Calculated properties

MS2 predicts that InAlPAs (Pmm2, orthorhombic) (uniaxial strain ε = +2% along [100]) has an electron effective mass of 0.30 m_e.

PBE gives SrCaMn$_{2}$O$_{6}$ (P4/mmm, tetragonal) (remark: not the ground state; doubtful: it includes the strain energy of another functional's geometry) a formation energy of -2.30 eV/atom.

In experiments on unstrained YB2 (P6/mmm), the volume is 11.98 Å³/atom (diffraction). rSCAN gives AlB2-type YB$_{2}$ (uniaxial strain ε = -1.5% along [1$\bar{1}$00]) a volume of 11.9 Å³/atom.

PBE gives ZrMoO$_{5}$ (Pm, monoclinic) a volume of 14.1 Å³/atom.

PBEsol gives Sn$_{4}$C$_{3}$Ge (P3m1, trigonal) (biaxially strained by +1.5% in the (11$\bar{2}$0) plane) a lattice constant a of 3.699 Å, a lattice constant c of 12.87 Å, a density of 6.434 g/cm³, a mean distance to the nearest neighbour of 2.256 Å, a shortest distance from C to its first shell of neighbours of 2.201 Å and a longest distance from C to its first shell of neighbours of 2.246 Å.

r2SCAN gives PbSi$_{7}$C$_{8}$ (P3m1, trigonal) a formation energy of -0.01 eV/atom.

PBE predicts that Al4P3Sb (Amm2) has an electron effective mass of 0.31 m_e.

PBEsol gives Pt$_{8}$Ge$_{3}$Si$_{5}$ (Cm, monoclinic) a volume of 15.4 Å³/atom.

PBEsol predicts that Zn$_{2}$ScAl$_{3}$O$_{8}$ (R$\bar{3}$m, rhombohedral) has a volume of 10.0 Å³/atom.

Experiment gives Sc2O3 (Ia-3) a highest zone-centre phonon of 669 cm⁻¹ (powder, Raman). PBEsol predicts that Sc$_{2}$O$_{3}$ (R3m, rhombohedral) (remark: without LO-TO splitting) has a highest zone-center phonon of 620 cm-1.

HSE06+D4 gives In$_{7}$As$_{6}$Sb (R3m, rhombohedral) a calculated band gap of 0.00 eV.

TPSS predicts that NbMo (Cmmm) (+3% biaxial strain in the (100) plane) has a density of states within about 0.2 eV of the Fermi level of 0.728 states/eV per atom and a mean Fermi velocity of 6.624 10⁵ m/s.

Experiment gives YAlO3 (Pnma) a longitudinal speed of sound of 8.13 km/s (at room temperature, from the elastic moduli and density). Experiment gives YAlO3 (perovskite structure, Pnma) a transverse speed of sound of 4.57 km/s (polycrystal). PBEsol predicts that cubic perovskite YAlO$_{3}$ has an elastic constant C44 of 148.6 GPa, a Poisson's ratio (Hill average) of 0.223, a longitudinal speed of sound in a polycrystal of 8.684 km/s, a transverse speed of sound in a polycrystal of 5.186 km/s and an elastic Debye temperature of 793.4 K.

EAM (force field) predicts that TiCoNi2Al2 (Amm2) (-0.8% uniaxial strain along [010]) (remark: doubtful: it relaxed to a cell whose proportions differ from the given one's by over 8%) has a volume of 13.6 Å³/atom.

HSE06 predicts that Hg2BeS2Se (I-4m2) has a calculated smallest direct gap of 1.060 eV.

PBE gives Mg3ZnTe4 (P-43m) a hole mass (harmonic mean over directions) of 0.350 m_e.

PBEsol gives YAl$_{3}$N$_{4}$ (C2/m, monoclinic) a density of 3.964 g/cm³, a mean distance to the nearest neighbour of 1.919 Å, a lattice constant a of 11.12 Å, a lattice constant b of 3.368 Å, a lattice constant c of 11.01 Å and a β of the conventional cell of 113.5 °.

SevenNet-l3i5 (machine-learned potential) predicts that WIrCoNi (Pmmm) has a lowest optical phonon at the zone centre (negative if imaginary) of 79.15 cm⁻¹.

PBEsol predicts that Co$_{6}$TiSiGe$_{5}$ (P6mm, hexagonal) has a lattice constant a of 4.924 Å, a lattice constant c of 7.618 Å, a density of 8.230 g/cm³ and a mean distance to the nearest neighbour of 2.407 Å.

PBE predicts that HfWV$_{2}$O$_{8}$ (Cmmm, orthorhombic) (↑↓↑↓ spin stacking of (001) planes) has a magnetic moment of 0.00 μB/atom.

As measured, NbC (Fm-3m) has a C44 of 150 GPa (rock salt, single crystal), a Poisson's ratio of 0.22 (cubic, 293 K) and a Debye temperature of 742 K (from elastic constants, per gram-atom of alloy). PBEsol predicts that rocksalt NbC has an elastic constant C44 of 173.8 GPa, a Poisson's ratio (Hill average) of 0.227, a longitudinal speed of sound in a polycrystal of 8.767 km/s, a transverse speed of sound in a polycrystal of 5.211 km/s and an elastic Debye temperature of 772.4 K.

In the lab, Li2O (Fm-3m) shows a highest zone-centre phonon of 520 cm⁻¹ (antifluorite, powder, Raman spectroscopy). r2SCAN+D3(BJ) gives Li2O (Fm-3m) (remark: doubtful; without LO-TO splitting) a highest zone-center phonon of 561 cm-1.

PBE gives YLu$_{2}$AlN$_{4}$ (R3m, rhombohedral) (in the YSc$_{2}$AlN$_{4}$ lattice) a density of states within about 0.2 eV of the Fermi level of 0.015 states/eV per atom.

PBE predicts that CSi$_{2}$O$_{6}$ (C222, orthorhombic) has a formation energy of -2.08 eV/atom.

PBE gives galena (PbS) (Fm-3m) (+2.25% biaxial strain in the (001) plane, other dimensions held) a mean distance to the nearest neighbour of 3.000 Å, a shortest distance from S to its first shell of neighbours of 3.000 Å and a longest distance from S to its first shell of neighbours of 3.067 Å.

PBEsol gives ZrPb (Pnma, orthorhombic) a density of states within about 0.2 eV of the Fermi level of 0.336 states/eV per atom.

PBE+D3(BJ) predicts that WMo$_{3}$S$_{5}$Se$_{3}$ (Pm, monoclinic) (uniaxial strain ε = +1% along [010]) has a static dielectric constant of 13.3.

LDA predicts that InGaPAs (Pmm2) (-0.75% biaxial strain in the (001) plane) has a lowest optical phonon at the zone centre (negative if imaginary) of 63.86 cm⁻¹.

PBE predicts that AgCu$_{2}$Ti (F$\bar{4}$3m, cubic) has a density of states within about 0.2 eV of the Fermi level of 0.885 states/eV per atom and a mean Fermi velocity of 3.015 10⁵ m/s.

PBE predicts that InGa5P3As3 (P3m1) (at 4.5 GPa) has a lattice constant a of 3.950 Å, a lattice constant c of 19.38 Å, a density of 4.952 g/cm³, a mean distance to the nearest neighbour of 2.384 Å, a shortest distance from As to its first shell of neighbours of 2.426 Å and a longest distance from As to its first shell of neighbours of 2.606 Å.

PBEsol gives Hf3Zr3Al6C10 (P-3m1) (-1% uniaxial strain along [0001]) a mean transverse strain of 0.185 %.

r2SCAN predicts that ZrSi$_{2}$O$_{6}$ (C222, orthorhombic) has a volume of 17.0 Å³/atom.